Calculated properties

DFT (r2SCAN) gives orthorhombic CoMn3Sc2(110) (No. 63) a work function φ of 3.4 eV.
hybrid DFT (HSE06) gives cubic BeCd3Se4 (No. 215) a calculated electronic band gap of 2.1 eV.
evGW0 from r2SCAN predicts that triclinic TiMg4N4 (No. 2) has an evGW0 direct band gap of 3.29 eV.
r2SCAN+rVV10 gives orthorhombic GaNbSi (No. 63) a shear modulus of elasticity of 116 GPa and a Young's modulus of elasticity of 281 GPa.
DFT (r2SCAN) gives the (001) surface of V5SiC2 (I4/mcm) a surface formation energy of 3.0 J m⁻².
DFT (r2SCAN) predicts that α-AlYbB4 has a shear modulus of elasticity of 158 GPa and a Young's modulus of elasticity of 364 GPa.
r2SCANh predicts that hexagonal Ta2MgN3 (No. 193) has a volume of 10 Å³ per atom.
hybrid DFT (HSE06) predicts that cubic Mg2Ge3O8 (No. 212) has a formation enthalpy of -2.1 eV/atom.
r2SCAN+rVV10 predicts that Ba2YAlTe5 (Cmc21) has a calculated electronic band gap of 1.4 eV.
vdW-DF-cx predicts that tetragonal Bi2O2Se (No. 139) has a formation enthalpy of -1.1 eV/atom. When it is measured, the formation enthalpy is -438 kJ/mol (give or take 0.035, at 298 K, from decomposition pressures).
DFT (r2SCAN) predicts that tetragonal VTa4Ge3(321) (No. 140) has a surface formation energy of 2.1 J m⁻².
the study of adsorption in HSE06+D4 (starting from r2SCAN's structures) predicts that antiperovskite InPr3N(100) (No. 221) has a H adsorption energy (HSE06+D4) of -0.94 eV, a N adsorption energy (HSE06+D4) of -1.71 eV and a HSE06+D4 adsorption energy difference (H minus N) of 0.77 eV.
DFT (PBEsol) gives tetragonal Al5CuW2 (No. 115) a volume of 14 Å³ per atom.
r2SCAN+rVV10 gives MgSnAsP (I212121) a bulk elastic modulus of 59 GPa.
DFT (r2SCAN) gives trigonal Ni15TaSi24(01-11) (No. 156) (non-spin-polarized) a surface formation energy of 1.6 J m⁻².
hybrid DFT (HSE06) predicts that CrSeI (Pmmn) has a calculated min. direct gap of 1.06 eV.
DD-RSH-CAM, as a correction to r2SCAN gives the (116) surface of In2AlP3 (I-4m2) an electron affinity (EA) from the DD-RSH-CAM hybrid functional of 3.56 eV and a DD-RSH-CAM ionization potential of the most stable surface of 5.75 eV.
r2SCAN+rVV10 gives tetragonal Ru2ZrY(114) (No. 123) a work function φ of 3.5 eV.
DFT (r2SCAN) gives orthorhombic Au3RbGe2 (No. 59) a volume of 25 Å³ per atom.
DFT (r2SCAN) predicts that Sc5As2Se (Pnma) has a magnetization M of 0.0 Bohr magnetons per atom.
an optimally tuned hybrid (PBE-based) gives monoclinic Ge2SeS (No. 11) a tuned short-range exact-exchange mixing parameter of 24.3 % and a second central moment of the Wannier function used in the tuning procedure of 2.91 Å².
DFT (r2SCAN) predicts that orthorhombic HgSc4S2 (No. 63) has a bulk elastic modulus of 91 GPa.
DFT (r2SCAN) gives tetragonal Al3TaZr4(210) (No. 140) a work function φ of 4.0 eV.
DFT (r2SCAN) predicts that trigonal Ta2ZrC3 (No. 164) has a density of 11.59 g/cm^3, an E_compound − E_competing phases of 0 meV atom⁻¹, a cohesive energy of 8.24 eV/atom and a DOS at the Fermi level of 0.27 per eV per atom.